* In3PtSr2 (Cm): r2SCAN volume 27 Å³ per atom
* ordered WTe0.5S1.5 (P3m1): HSE06 calculated least direct gap 1.44 eV
* wurtzite ZnSe (P63mc): an optimally tuned hybrid with spin-orbit coupling calculated band gap 2.8 eV [measured: band gap 2.8 eV (wurtzite)]
* KPt2S3 (R-3m), gap: HSE06, wavelength: 1550, thickness: 500: r²SCAN with independent particles and HSE06's gap, at 1550 nm refractive index at 1550 nm, if that lies below the direct gap 2.80, birefringence at 1550 nm, if that lies below the direct gap 0.636
* ordered In0.25Al0.75Sb (P-43m): HSEsol volume 30 Å³ per atom
* Sc2Rh3Zn (P-3m1), (10-10) surface: r2SCAN work function 3.6 eV
* Sr6N3I2Br (P-3m1): r2SCAN shear modulus 29 GPa, Young's modulus 72 GPa
* Y2O2(CN2) (P-3m1): the Bethe-Salpeter equation for an X-ray absorption spectrum (on r²SCAN's bands) cross-section at the first peak of the C K edge by the Bethe-Salpeter equation 14.2 Mb
* CaCoSi2 (Cmcm), (110) surface, no spin: r2SCAN work function 2.9 eV
* La2CaN (R-3m), spin polarization neglected: r2SCAN volume 30 Å³ per atom
* Bi4La2O9 (C2): r²SCAN+rVV10 volume 17 Å³ per atom
* Ga2NiSc(1 7 0) slab (Cmcm), spin polarization neglected: r2SCAN work function 3.7 eV
* Mn3Ni2O8 (C2/m): Boltzmann equation in r²SCAN+U share of the lattice thermal conductivity that is tunnelling between modes at 300 K by the Boltzmann equation in r2SCAN+U 1.06 %, mean width of the phonons, as a share of their frequency, at 300 K by the Boltzmann equation in r2SCAN+U 0.80 %
* A15 V3Si(3 2 1) slab (Pm-3n): PBEsol surface energy 2.9 J/m²
* rutile (TiO2): HSE06 calculated least direct gap 3.39 eV [measured: smallest direct gap 3.2 eV (rutile)]
* MnMgBi2O6(1 1 -1) slab (P21/c): r2SCAN ionization potential 5.1 eV
* CoMnSi2 (P21): r2SCAN shear modulus 114 GPa, Young's modulus 288 GPa
* L12 FePt3 (Pm-3m): r2SCAN bulk modulus 250 GPa
* BeCa2N2 (I4/mmm): HSE06 calculated least direct gap 2.09 eV
* OsAl (Pm-3m): Eliashberg theory (on r²SCAN's linear response, with PBEsol's spin-orbit correction) Sommerfeld coefficient γ in r2SCAN, with any correction for spin-orbit coupling 4.19 mJ/(mol K²), superconducting temperature by anisotropic Eliashberg theory in r2SCAN, with any correction for spin-orbit coupling 0.8 K, electron-phonon coupling λ 0.46, superconducting temperature by isotropic Eliashberg theory 0.7 K, London penetration depth without defects in r2SCAN, with any correction for spin-orbit coupling 30 nm, coherence length without defects in r2SCAN, with any correction for spin-orbit coupling 925 nm [measured: superconducting temperature 0.39 K]
* Al8Fe2La (Pbam): r2SCAN bulk modulus 96 GPa
* MgLi2GeO4 (Pc): HSE06 calculated least direct gap 5.90 eV [measured: MgLi2GeO4 (orthorhombic Pmn2_1, Pmn21): band gap 5.47 eV (powder, 300 K, diffuse reflectance spectroscopy)]
* chalcopyrite CdGeP2 (I-42d): r²SCAN+rVV10 shear modulus 39 GPa, Young's modulus 99 GPa
* Sb3Te2 (R-3m): r²SCAN+rVV10 plasma frequency along a 6.50 eV, plasma frequency along b 6.50 eV, plasma frequency along c 6.54 eV, highest plasma frequency of any direction 6.54 eV